- rhombohedral antimony telluride: PBE0 B_0 16 GPa [experiment: bulk modulus = 36.1 GPa (alpha, rhombohedral, powder, equation of state from earlier experiments)]